[HSE06 hybrid DFT] Nb4Co3Ni3Cu2 in Pm: volume = 13 A^3/atom
[rVV10] C₆H₆N₄O₂ in P1̄, -3% (001) biaxial strain: volume = 9 A^3/atom [measured: unstrained C6H6N4O2 (P-1): volume = 9.31 Å³/atom (153 K, diffraction)]
[r2SCAN+D3(BJ)] C₄Cl₃CoO₄Pb in R3: volume = 20 A^3/atom
[HSE06 hybrid DFT] intermetallic Ca₂Ni₂GaSn₃ in Cm, at 0.5 GPa: volume = 21 A^3/atom
[HSE06 hybrid DFT] HfV₃C₃Si in R3m: volume = 11 A^3/atom
[PET-OMAD-S (machine-learned potential)] Ni₆BBi₂ in Fm3̄m, uniaxial strain ∥ [110]: +1%: volume = 13 A^3/atom
[DFT (PBEsol)] lead aluminum bismuth oxide Pb₂AlBiO₆ in Fm3̄m: volume = 13 A^3/atom
[DFT (PBEsol)] Ti3Co2Cu in P4/mmm: volume = 13 A^3/atom
[mBEEF] InAlPSb in P-4m2: volume = 27 A^3/atom
[PET-OMAD-S (machine-learned potential)] Ni3AlZn2Ga in C2/m, -2.4% biaxial strain in the (010) plane: volume = 13 A^3/atom
[MACE-MPA-0 (machine-learned potential)] LiP₃O₈ in C2/m (remark: doubtful: it relaxed to a cell whose proportions differ from the given one's by over 8%): volume = 13 A^3/atom
[PET-OMat-S (machine-learned potential)] MnSO₄ in Cmcm, -3.6% (001) biaxial strain: volume = 12 A^3/atom [measured: unstrained MnSO4 (Cmcm): volume = 12.09 Å³/atom (diffraction)]